Crystal, Symmetry, experimental value, Theory, Cell volume per atom [Å³ per atom]
MnF3, P4/m, MnF3 (C2/c): volume = 12.55 Å³/atom (diffraction), r2SCAN+U, 15
USr2Na2Se6, C2/m, -, r2SCAN+rVV10, 29
AlPt7Ca2As3, I-4m2, -, r²SCAN, 18
Cs4AtBr3, Cmmm, -, r2SCAN+rVV10, 50
Sc4Mn2Cu3C3, C2/c, -, r²SCAN, 14
InCuTb, P-62m, -, r²SCAN, 21
ScSr2Sb2, Ibam, -, r2SCAN+rVV10, 35
Ca2CuAu4Ga3, P-4m2, -, r²SCAN, 20
W8Sn5O22, P63/m, -, r2SCAN+U, 14
Y3MnO6, Cmc21, -, r2SCAN+U, 13
tetragonal Fe3B, I-4, -, r²SCAN, 10
AgY2Si, Amm2, -, r²SCAN, 24
ZnZrHfN, Cmcm, -, r²SCAN, 15
IrSc2Si3, Cm, -, r²SCAN, 16
PdNi4Co3, C2/m, -, r²SCAN, 11
CuPd6Co2, Fmmm, -, r²SCAN, 14
Sc8CP3S3, R-3m, -, r²SCAN, 19
antiperovskite AuCa3N, -, volume = 22.42 Å³/atom (diffraction), r²SCAN, 22
CrMgPbCl6, Cc, -, r2SCAN+U+rVV10, 25
Ag2PtSr6, P21/c, -, r²SCAN, 39
ReMo4V5, P4/mmm, -, r²SCAN, 14
C30H24Cl2CuN4O2, P-1, -, r2SCAN+rVV10, 10
Ag3SnSb, P21/m, -, r²SCAN, 22
Sn2Pt3, Cmcm, -, r²SCAN, 19